Computed values

hybrid DFT (HSE06) run on O6TeZn3 in R-3 finished: theoretical minimum direct band gap = 3.51 eV, theoretical electronic band gap Eg with SOC included = 3.34 eV, theoretical minimum direct band gap with spin-orbit coupling = 3.51 eV
hybrid DFT (HSE06) run on C14H18BrClN2 in P-1 finished: theoretical minimum direct band gap = 4.80 eV, theoretical electronic band gap Eg with SOC included = 4.80 eV
hybrid DFT (HSE06) run on AlCu2InS4 in I-42m finished: theoretical minimum direct band gap = 1.76 eV, theoretical electronic band gap Eg with SOC included = 1.73 eV
hybrid DFT (HSE06) run on NbRb3S8Y3 in R-3m finished: theoretical minimum direct band gap = 1.44 eV
hybrid DFT (HSE06) run on Br4TlY in C2/m finished: theoretical minimum direct band gap = 3.66 eV, theoretical electronic band gap Eg with SOC included = 3.50 eV, theoretical minimum direct band gap with spin-orbit coupling = 3.60 eV
hybrid DFT (HSE06) run on Ag3CuF6 in P21/c finished: theoretical minimum direct band gap = 1.63 eV
hybrid DFT (HSE06) run on A-type Ce2O3 finished: theoretical minimum direct band gap = 2.99 eV; vs experimental value: band gap = 2.4 eV (optical measurement)
GW (G0W0@r²SCAN) run on InS3Sc in Cmc2_1 finished: theoretical minimum direct band gap = 3.28 eV, spectral weight of the quasiparticle peak at the VBM = 0.76, Z_CBM = 0.76, theoretical electronic band gap Eg with SOC included = 3.17 eV, theoretical minimum direct band gap with spin-orbit coupling = 3.28 eV
DFT (r2SCAN) run on F7GeY in P2_1/c finished: theoretical minimum direct band gap = 7.24 eV
r²SCAN+rVV10 run on AlBrO in Pca2_1 finished: theoretical minimum direct band gap = 3.68 eV
hybrid DFT (HSE06) run on Br6Cs3NaRb2 in C2/m finished: theoretical minimum direct band gap = 5.38 eV, theoretical electronic band gap Eg with SOC included = 5.21 eV, theoretical minimum direct band gap with spin-orbit coupling = 5.21 eV
hybrid DFT (HSE06) run on Dy3ONS2 in C2/m (remark: 4f levels left out) finished: theoretical minimum direct band gap = 3.30 eV
hybrid DFT (HSE06) run on Rb3NbPo4 in I-43m finished: theoretical minimum direct band gap = 1.45 eV, theoretical electronic band gap Eg with SOC included = 0.93 eV, theoretical minimum direct band gap with spin-orbit coupling = 0.93 eV
hybrid DFT (HSE06) run on FNbO2 in Cc finished: theoretical minimum direct band gap = 3.80 eV, theoretical electronic band gap Eg with SOC included = 3.79 eV; vs experimental value: FNbO2 (alloy, Pm-3m): band gap = 3.2 eV, band gap = 3.29 eV (UV-vis diffuse reflectance)
GW (G0W0@r²SCAN) run on sphene (CaO5SiTi) in C2/c finished: theoretical minimum direct band gap = 5.43 eV, spectral weight of the quasiparticle peak at the VBM = 0.75, Z_CBM = 0.74
hybrid DFT (HSE06) run on Ac2Hg3O6 in C2/m finished: theoretical minimum direct band gap = 3.89 eV, theoretical electronic band gap Eg with SOC included = 3.74 eV, theoretical minimum direct band gap with spin-orbit coupling = 3.92 eV
hybrid DFT (HSE06) run on KNO in C2/m finished: theoretical minimum direct band gap = 4.07 eV, theoretical electronic band gap Eg with SOC included = 3.87 eV
hybrid DFT (HSE06) run on C28H24CoN4O10 in P-1 finished: theoretical minimum direct band gap = 2.78 eV
hybrid DFT (HSE06) run on C9H8BrNO2 in P-1 finished: theoretical minimum direct band gap = 2.77 eV, theoretical electronic band gap Eg with SOC included = 2.68 eV
hybrid DFT (HSE06) run on K2LiO4P in C2/m finished: theoretical minimum direct band gap = 6.77 eV, theoretical electronic band gap Eg with SOC included = 6.77 eV
hybrid DFT (HSE06) run on Br3Cd2Cl4Cs3 in Immm finished: theoretical minimum direct band gap = 3.47 eV, theoretical electronic band gap Eg with SOC included = 3.03 eV
DFT (r2SCAN) run on AsCa5N5 in Pbcm finished: theoretical minimum direct band gap = 2.27 eV
hybrid DFT (HSE06) run on Na2U2HfSe6 in C2/m finished: theoretical minimum direct band gap = 0.59 eV
hybrid DFT (HSE06) run on GeNTe in C2/m finished: theoretical minimum direct band gap = 0.83 eV, theoretical electronic band gap Eg with SOC included = 0.70 eV, theoretical minimum direct band gap with spin-orbit coupling = 0.77 eV
r²SCAN+rVV10 run on Ca5Ga2Sb6 in Pbam finished: theoretical minimum direct band gap = 0.11 eV, theoretical electronic band gap Eg with SOC included = 0.07 eV; vs experimental value: optical gap = 0.43 eV (Ca5Ga2As6 type, optical absorption)
r²SCAN+rVV10 run on BrCl5Sr3 in C2/m finished: theoretical minimum direct band gap = 5.56 eV
hybrid DFT (HSE06) run on Ba2ZrRuO6 in Fm-3m finished: theoretical minimum direct band gap = 1.68 eV
GW (G0W0@r²SCAN) run on γ-MnO2 in C2/m finished: theoretical minimum direct band gap = 1.77 eV, theoretical electronic band gap Eg with SOC included = 1.51 eV, absolute energy difference between the majority- and minority-spin VBMs = 0.42 eV, separation of the spin-resolved conduction band edges Ec↑ and Ec↓ = 0.20 eV, spectral weight of the quasiparticle peak at the VBM = 0.69, Z_CBM = 0.70; vs experimental value: MnO2 (P42/mnm): band gap = 0.26 eV (powder); MnO2 (pyrolusite, P42/mnm): band gap = 0.25 eV
hybrid DFT (HSE06) run on KGd2AgS4 in Cmcm finished: theoretical minimum direct band gap = 2.34 eV
hybrid DFT (HSE06) run on CrLi4O6Sc in C2 finished: theoretical minimum direct band gap = 2.26 eV
hybrid DFT (HSE06) run on C11H10Cl2N4OZn in Fdd2 finished: theoretical minimum direct band gap = 4.46 eV, theoretical electronic band gap Eg with SOC included = 4.46 eV
hybrid DFT (HSE06) run on ClCuI2 in P2_1/m finished: theoretical minimum direct band gap = 1.83 eV, theoretical electronic band gap Eg with SOC included = 1.43 eV, theoretical minimum direct band gap with spin-orbit coupling = 1.71 eV